DFT results

DFT (r2SCAN) predicts that orthorhombic Ti3MoSi4 in Pmmm has a longest distance from Ti to its first shell of neighbours of 2.882 Å.
hybrid DFT (HSE06) predicts that rhombohedral La3Au2 in R-3c has a volume of 30.4 Å³/atom.
LDA+U+SOC gives cubic Ba2FePbO6 in Fm-3m (at 9 GPa) (remark: not the ground state) a net moment of 0.40 μB/atom.
r2SCAN+rVV10 predicts that orthorhombic Al2Te5 in Cmc21 has a density of 4.970 g/cm³, a mean distance to the nearest neighbour of 2.668 Å, a lattice constant a of 4.168 Å, a lattice constant b of 16.04 Å, a lattice constant c of 13.84 Å and a mean distance from the Al site to its 4 nearest neighbours of 2.656 Å.
hybrid DFT (HSE06) gives tetragonal LaFeNb2O7Cl in P4/mmm a net moment of 0.33 μB/atom.
hybrid DFT (HSE06) predicts that Mg2Cd2ZnS5 in P1 (P1 order with 55% unlike pairs) has a theoretical band gap of 3.11 eV.
DFT (PBEsol) predicts that Ag2BiGaS4 in I-42m has an energy of formation of -0.32 eV/atom.
DFT (LDA) gives cubic Pd3Al in Pm-3m a volume of 13.9 Å³/atom.
vdW-DF-C09 gives orthorhombic MgZr4N5 in Immm a density of states within about 0.2 eV of the Fermi level of 0.248 states/eV per atom.
SCAN predicts that trigonal ordered Mg0.5Hg0.5S in P3m1 (at 2 GPa) has a volume of 23.3 Å³/atom.
PET-MAD-S 1.6 (machine-learned potential) gives trigonal ordered Hf0.5Ti1.5Sn in P-3m1 (P-3m1 order with 43% unlike pairs) a bulk modulus of 118 GPa.
DFT (r2SCAN) gives tetragonal V3Nb5 in P4/mmm (on the lattice of V3Mo5) a refractive index at 193 nm of 1.137 and an extinction coefficient at 193 nm of 3.212.
rMS-RPBEl gives Sr4Al6O12Te in I-43m a mean electron mass of 0.40 m_e.
DFT (LDA) gives HfSn4Se10 in P-3m1 a mean electron mass of 0.43 m_e.
SCAN+rVV10 gives orthorhombic SnO in Pca21 (+3% uniaxial strain along [100]) a volume of 19.3 Å³/atom. When unstrained SnO (P4/nmm) is measured, the volume is 18.13 Å³/atom (296 K, diffraction).
PET-OMAD-S (machine-learned potential) predicts that cubic ScCu in Pm-3m (on the lattice of ScAg) has a shear modulus (Hill average) of 29.13 GPa, a Young's modulus (Hill average) of 73.40 GPa, an elastic constant C11 of 82.34 GPa, an elastic constant C12 of 35.25 GPa, an elastic constant C44 of 33.58 GPa and a Poisson's ratio (Hill average) of 0.260.
rev-vdW-DF2 gives rhombohedral As2S2Se in R3m a volume of 21.2 Å³/atom.
DFT (PBEsol) gives tetragonal Fe2AlSi in P4/mmm a density of states within about 0.2 eV of the Fermi level of 0.888 states/eV per atom, a mean Fermi velocity of 2.775 10⁵ m/s, a shear modulus (Hill average) of 136.4 GPa, a Young's modulus (Hill average) of 340.7 GPa, an elastic constant C11 of 377.9 GPa and an elastic constant C12 of 157.5 GPa.
PET-MAD-S 1.6 (machine-learned potential) predicts that trigonal ordered Hf0.5Ti1.5BiP in P3m1 has a bulk modulus of 109 GPa.
DFT (r2SCAN) predicts that Nb3Fe in P4/mmm has a net moment of 0.30 μB/atom.
rev-vdW-DF2 gives trigonal BiSb5Se6Te3 in P3m1 a volume of 29.2 Å³/atom.
r2SCAN+rVV10 predicts that trigonal WRe2S2Se2Te2 in P3m1 has an energy of formation of -0.25 eV/atom.
DFT (PBEsol) gives Rb4TiVF10 in C2/m an energy of formation of -3.01 eV/atom.
DFT (PBEsol) gives Rb2HgSe2 in C2/m (on the lattice of Cs2HgSe2) a mean electron mass of 0.34 m_e.
DFT (LDA) gives triclinic C20H20F6O4PS12 in P-1 (at 1 GPa) a density of states within about 0.4 eV of the Fermi level of 0.064 states/eV per atom.
DFT (r2SCAN) gives tetragonal Ru2NiCuAl2 in P4mm (+0.5% uniaxial strain along [100]) a volume of 12.6 Å³/atom.
MVS predicts that TiMnFePt in Pmmm (+2.4% uniaxial strain along [001], other dimensions held) (remark: doubtful) has a theoretical band gap of 0.00 eV.
hybrid DFT (HSE06) predicts that orthorhombic Ag5Co2S4Br in Imm2 has a net moment of 0.00 μB/atom.
DFT (PBEsol) gives orthorhombic MgAgZn2S4 in Ama2 a lowest optical phonon at the zone centre (negative if imaginary) of 49.37 cm⁻¹.
DFT (r2SCAN) predicts that orthorhombic AgAlSe2 in Amm2 has a density of 4.861 g/cm³, a mean distance to the nearest neighbour of 2.434 Å, a lattice constant a of 8.362 Å, a lattice constant b of 8.119 Å and a lattice constant c of 11.79 Å. In the lab, AgAlSe2 (chalcopyrite, I-42d) shows a density of 5.07 g/cm³ (X-ray).
hybrid DFT (HSE06) gives tetragonal Al5PBi2Sb2 in I-4m2 a theoretical band gap of 0.95 eV.
r2SCAN+D3(BJ) predicts that hexagonal Ti4AlN3 in P63/mmc (+1% biaxial strain in the (10-10) plane) has a volume of 11.3 Å³/atom. When unstrained Ti4AlN3 (P63/mmc) is measured, the volume is 11.33 Å³/atom (diffraction).